orthorhombic ZnSnN<sub>2</sub> in Pna2<sub>1</sub> | r²SCAN+rVV10 | volume: 13 Å³ per atom
TmBi2O4Cl in P4/mmm | r²SCAN+rVV10 | volume: 16 Å³ per atom [lab value: volume 16.29 Å³/atom (diffraction)]